{"formula": "Ti2PtIn", "sg": "P4/mmm", "xc": "SevenNet-l3i5 (machine-learned potential)", "shear modulus (Hill average) [GPa]": 29.22, "Young's modulus (Hill average) [GPa]": 81.81, "elastic constant C11 [GPa]": 152.1, "elastic constant C12 [GPa]": 118.0, "elastic constant C13 [GPa]": 132.8, "elastic constant C33 [GPa]": 166.8}
{"formula": "Cd-Y compound Cd₂Y", "sg": "Fd3̄m, #227", "xc": "MACE-MPA-0 (machine-learned potential)", "shear modulus (Hill average) [GPa]": 25.48, "Young's modulus (Hill average) [GPa]": 63.31, "elastic constant C11 [GPa]": 77.97, "elastic constant C12 [GPa]": 22.38, "elastic constant C44 [GPa]": 24.05, "Poisson's ratio (Hill average)": 0.242}
{"formula": "zinc blende GaSb", "sg": "F4̄3m, #216", "case": "at p = 4 GPa", "xc": "PET-OMAD-S (machine-learned potential)", "shear modulus (Hill average) [GPa]": 25.92, "Young's modulus (Hill average) [GPa]": 68.87, "elastic constant C11 [GPa]": 88.46, "elastic constant C12 [GPa]": 56.25, "elastic constant C44 [GPa]": 35.65, "Poisson's ratio (Hill average)": 0.329, "measured": "GaSb (F-43m) at ambient pressure: Young's modulus = 85 GPa (polycrystal, 298 K), C11 = 88.39 GPa (single crystal, 298 K), C12 = 40.4 GPa (single crystal, 298 K, adiabatic), C44 = 43.2 GPa (300 K); GaSb (zincblende, F-43m) at ambient pressure: shear modulus = 35.4 GPa (isotropic polycrystal average), Poisson's ratio = 0.31"}
{"formula": "La₂Sc₃P₄As", "sg": "Imm2, #44", "xc": "SevenNet-l3i5 (machine-learned potential)", "shear modulus (Hill average) [GPa]": 32.55, "Young's modulus (Hill average) [GPa]": 86.09, "highest zone-centre vibration of the computed cell [cm⁻¹]": 296.7, "energy of mixing from La5P4As and Sc5P4As in the Immm structure [meV/atom]": 96.41, "Poisson's ratio (Hill average)": 0.323, "longitudinal speed of sound in a polycrystal [km/s]": 5.256}
{"formula": "La-Au compound LaAu₅", "sg": "F4̄3m, #216", "xc": "PET-MAD-S 1.6 (machine-learned potential)", "shear modulus (Hill average) [GPa]": 17.09, "Young's modulus (Hill average) [GPa]": 48.79, "elastic constant C11 [GPa]": 122.4, "elastic constant C12 [GPa]": 105.7, "elastic constant C44 [GPa]": 27.50, "Poisson's ratio (Hill average)": 0.427}
{"formula": "HfTa₃C₂N₂", "sg": "P3m1, #156", "xc": "DFT-PBEsol", "shear modulus (Hill average) [GPa]": 171.8, "Young's modulus (Hill average) [GPa]": 433.6, "elastic constant C11 [GPa]": 515.8, "elastic constant C12 [GPa]": 133.6, "elastic constant C13 [GPa]": 211.6, "elastic constant C33 [GPa]": 621.8}
{"formula": "Cu₄Sn₂Se₃STe₂", "sg": "P1, #1", "xc": "DFT-PBEsol", "shear modulus (Hill average) [GPa]": 21.53, "Young's modulus (Hill average) [GPa]": 57.92, "Poisson's ratio (Hill average)": 0.345, "longitudinal speed of sound in a polycrystal [km/s]": 3.922, "transverse speed of sound in a polycrystal [km/s]": 1.907, "elastic Debye temperature [K]": 221.9}
{"formula": "Ag-Cu-Zn compound AgCuZn₂", "sg": "P4/mmm, #123", "xc": "PET-OMAD-S (machine-learned potential)", "shear modulus (Hill average) [GPa]": 30.61, "Young's modulus (Hill average) [GPa]": 84.30, "elastic constant C11 [GPa]": 132.7, "elastic constant C12 [GPa]": 101.2, "elastic constant C13 [GPa]": 111.3, "elastic constant C33 [GPa]": 117.6}
{"formula": "cesium strontium arsenide (CsSrAs)", "sg": "P4/nmm, #129", "xc": "PET-OMAD-S (machine-learned potential)", "shear modulus (Hill average) [GPa]": 8.12, "Young's modulus (Hill average) [GPa]": 21.30, "elastic constant C11 [GPa]": 36.57, "elastic constant C12 [GPa]": 5.34, "elastic constant C13 [GPa]": 13.27, "elastic constant C33 [GPa]": 32.39}
{"formula": "Sc-Rh-Au compound ScRhAu₄", "sg": "C2/m, #12", "xc": "PET-OMAD-S (machine-learned potential)", "shear modulus (Hill average) [GPa]": 47.83, "Young's modulus (Hill average) [GPa]": 130.9, "Poisson's ratio (Hill average)": 0.368, "longitudinal speed of sound in a polycrystal [km/s]": 3.824, "transverse speed of sound in a polycrystal [km/s]": 1.746, "elastic Debye temperature [K]": 230.1}
{"formula": "Mo2O2BrCl7", "sg": "P1", "xc": "HSE06+D3(BJ)", "shear modulus (Hill average) [GPa]": 7.91, "Young's modulus (Hill average) [GPa]": 19.24, "highest zone-centre vibration of the computed cell [cm⁻¹]": 1054, "energy of mixing from MoOCl4 and MoOBr4 in the I4 structure [meV/atom]": 1.852, "Poisson's ratio (Hill average)": 0.216}
{"formula": "Cs2Rb2AuI3", "sg": "Cmmm", "xc": "DFT-PBEsol", "shear modulus (Hill average) [GPa]": 4.79, "Young's modulus (Hill average) [GPa]": 12.44, "highest zone-centre vibration of the computed cell [cm⁻¹]": 79.90, "Poisson's ratio (Hill average)": 0.300, "longitudinal speed of sound in a polycrystal [km/s]": 1.993, "transverse speed of sound in a polycrystal [km/s]": 1.066}
{"formula": "Mg-Ir-Cu compound Mg₄IrCu", "sg": "I422, #97", "xc": "PET-OMAD-S (machine-learned potential)", "shear modulus (Hill average) [GPa]": 31.35, "Young's modulus (Hill average) [GPa]": 81.65, "elastic constant C11 [GPa]": 93.78, "elastic constant C12 [GPa]": 71.30, "elastic constant C13 [GPa]": 38.54, "elastic constant C33 [GPa]": 135.1}
{"formula": "cesium thallium chloride (Cs₄TlCl₅)", "sg": "I4, #79", "xc": "DFT (LDA)", "shear modulus (Hill average) [GPa]": 8.14, "Young's modulus (Hill average) [GPa]": 21.48, "elastic constant C11 [GPa]": 42.53, "elastic constant C12 [GPa]": 11.52, "elastic constant C13 [GPa]": 6.85}
{"formula": "Hf-Au-Cu-In compound HfAuCuIn", "sg": "F4̄3m, #216", "xc": "PET-OMAD-S (machine-learned potential)", "shear modulus (Hill average) [GPa]": 27.95, "Young's modulus (Hill average) [GPa]": 78.37, "elastic constant C11 [GPa]": 145.8, "elastic constant C12 [GPa]": 127.2, "elastic constant C44 [GPa]": 55.87, "Poisson's ratio (Hill average)": 0.402}
{"formula": "FeB-type LaCu", "xc": "PET-OMAD-S (machine-learned potential)", "remark": "doubtful: it relaxed to a cell whose proportions differ from the given one's by over 8%", "shear modulus (Hill average) [GPa]": 13.66, "Young's modulus (Hill average) [GPa]": 38.03, "Poisson's ratio (Hill average)": 0.392, "longitudinal speed of sound in a polycrystal [km/s]": 3.262, "transverse speed of sound in a polycrystal [km/s]": 1.376, "elastic Debye temperature [K]": 162.2}
{"formula": "MgCdZn2Te4", "sg": "P-42m", "xc": "SevenNet-0 (machine-learned potential)", "shear modulus (Hill average) [GPa]": 12.12, "Young's modulus (Hill average) [GPa]": 32.85, "elastic constant C11 [GPa]": 47.71, "elastic constant C12 [GPa]": 32.34, "elastic constant C13 [GPa]": 32.70, "elastic constant C33 [GPa]": 48.81}
{"formula": "In₃AlAs₂Sb₂", "sg": "P3m1, #156", "xc": "PET-OMat-S (machine-learned potential)", "shear modulus (Hill average) [GPa]": 19.55, "Young's modulus (Hill average) [GPa]": 50.89, "elastic constant C11 [GPa]": 67.34, "elastic constant C12 [GPa]": 32.37, "elastic constant C13 [GPa]": 24.99, "elastic constant C33 [GPa]": 86.98}
{"formula": "Tl₃Ga₃S₃Te₂Se", "sg": "P31m, #157", "xc": "rVV10", "shear modulus (Hill average) [GPa]": 11.41, "Young's modulus (Hill average) [GPa]": 29.95, "elastic constant C11 [GPa]": 51.93, "elastic constant C12 [GPa]": 16.36, "elastic constant C13 [GPa]": 19.35}
{"formula": "AlPO4", "sg": "Cmcm", "xc": "PET-OMAD-S (machine-learned potential)", "shear modulus (Hill average) [GPa]": 94.26, "Young's modulus (Hill average) [GPa]": 224.2, "Poisson's ratio (Hill average)": 0.189, "longitudinal speed of sound in a polycrystal [km/s]": 8.412, "transverse speed of sound in a polycrystal [km/s]": 5.207, "elastic Debye temperature [K]": 801.4, "measured": "AlPO4 (berlinite, P3121): shear modulus = 33 GPa (single crystal, 298 K, isotropic average); AlPO4 (α-quartz type, P3121): Poisson's ratio = 0.09 (298 K, Hill average from single-crystal constants, ultrasonic pulse), longitudinal speed of sound = 5.29 km/s (298 K, Hill average from single-crystal constants, ultrasonic pulse), transverse speed of sound = 3.55 km/s (298 K, Hill average from single-crystal constants, ultrasonic pulse), Debye temperature = 492.5 K (298 K, from elastic constants, ultrasonic pulse)"}
{"formula": "Ba-Sr-Au-Bi compound BaSrAuBi", "sg": "F4̄3m, #216", "xc": "PET-MAD-S 1.6 (machine-learned potential)", "shear modulus (Hill average) [GPa]": 12.85, "Young's modulus (Hill average) [GPa]": 34.04, "elastic constant C11 [GPa]": 66.21, "elastic constant C12 [GPa]": 15.31, "elastic constant C44 [GPa]": 7.83, "Poisson's ratio (Hill average)": 0.324}
{"formula": "indium silver arsenide (InAgAs₂)", "sg": "P2/m, #10", "xc": "PET-OMat-S (machine-learned potential)", "shear modulus (Hill average) [GPa]": 10.50, "Young's modulus (Hill average) [GPa]": 28.86, "Poisson's ratio (Hill average)": 0.374, "longitudinal speed of sound in a polycrystal [km/s]": 2.823, "transverse speed of sound in a polycrystal [km/s]": 1.268, "elastic Debye temperature [K]": 148.3}
{"formula": "lanthanum gold selenide (LaAuSe₂)", "sg": "Pnnm, #58", "xc": "SevenNet-l3i5 (machine-learned potential)", "shear modulus (Hill average) [GPa]": 9.13, "Young's modulus (Hill average) [GPa]": 25.28, "Poisson's ratio (Hill average)": 0.385, "longitudinal speed of sound in a polycrystal [km/s]": 2.653, "transverse speed of sound in a polycrystal [km/s]": 1.149, "elastic Debye temperature [K]": 124.8}
{"formula": "rubidium sodium cadmium selenide (RbNaCdSe₂)", "sg": "I4̄m2, #119", "xc": "SevenNet-0+D3(BJ) (machine-learned potential)", "shear modulus (Hill average) [GPa]": 9.58, "Young's modulus (Hill average) [GPa]": 25.21, "elastic constant C11 [GPa]": 46.20, "elastic constant C12 [GPa]": 15.19, "elastic constant C13 [GPa]": 12.89, "elastic constant C33 [GPa]": 34.12}